Calculated properties

rutile SnO2 (space group P42/mnm) | PBEsol | formation energy per atom -1.74 eV per atom [experiment: formation enthalpy = -138.8 kcal/mol (rutile)]
Ta₃AlCN₃ (space group #25) | MACE-MPA-0 (machine-learned potential) | formation energy per atom -0.81 eV per atom
RuB2 (space group Pmmn) | PET-OMAD-S (machine-learned potential) | formation energy per atom -0.32 eV per atom
Pt₈GeSi₃ (space group #12) | rSCAN (remark: doubtful: it includes the strain energy of another functional's geometry) | formation energy per atom -0.66 eV per atom
Ti₄Pt₄SiGe₃ (space group #215) | MACE-MPA-0 (machine-learned potential) | formation energy per atom -0.89 eV per atom
Cu₃Ga (space group #194) | PBE | formation energy per atom -0.10 eV per atom
Tl₃Al₂GaSe₅Te (space group #8) | PBE+D3(BJ) | formation energy per atom -0.38 eV per atom
pyrite palladium diselenide | LDA | formation energy per atom -0.30 eV per atom
tetragonal bismuth(III) oxychloride, 2D slab, 1 layer | PBE+D3(BJ) | formation energy per atom -1.33 eV per atom
Ti₂TaVGe₄Si₄ (space group #21) | r²SCAN | formation energy per atom -0.35 eV per atom
Zn₃Si₂GeS₉, 2D slab | LDA | formation energy per atom -0.58 eV per atom
CdHgCl₄ (space group #12), 2D slab, 1 layer | PET-OMat-S+D3(BJ) (machine-learned potential) | formation energy per atom -1.03 eV per atom
Cs₂PbGeIBr₅ (space group #107) | PBE (remark: doubtful: it includes the strain energy of another functional's geometry) | formation energy per atom -1.27 eV per atom
In₄AlP₄Sb (space group #82) | PBEsol | formation energy per atom -0.24 eV per atom
MgTiO3 (space group R32) | PBE (remark: doubtful: it includes the strain energy of another functional's geometry) | formation energy per atom -2.89 eV per atom [experiment: MgTiO3 (R-3): formation enthalpy = -1570 kJ/mol (298 K, Kubaschewski's thermochemical tables)]
GST-124 (GeSb₂Te₄) (space group #160), 2D slab, 1 layer | r2SCAN+rVV10 | formation energy per atom -0.05 eV per atom
CaMg₂AsN (space group #12) | PBE | formation energy per atom -0.74 eV per atom
In₅Ga₂AlSb₈ (space group #38) | PBE+D3(BJ) (remark: doubtful: it includes the strain energy of another functional's geometry) | formation energy per atom -0.05 eV per atom
claudetite (arsenious oxide) (space group #14), 2D slab, 1 layer | MACE-MPA-0+D3(BJ) (machine-learned potential) | formation energy per atom -1.29 eV per atom
Cu3TeS3Cl (space group R3m) | PBE | formation energy per atom -0.24 eV per atom
Zr₂AlN (space group #194) | PBE | formation energy per atom -1.12 eV per atom
SnGeSeTe (space group R3m) | r²SCAN (remark: doubtful: it includes the strain energy of another functional's geometry) | formation energy per atom -0.21 eV per atom
HfIr₃Co₂RhAs₄ (space group #38) | PBE | formation energy per atom -0.28 eV per atom
Sn₆Ge₈Si₃C₃ (space group #6) | r²SCAN (remark: doubtful: it includes the strain energy of another functional's geometry) | formation energy per atom 0.44 eV per atom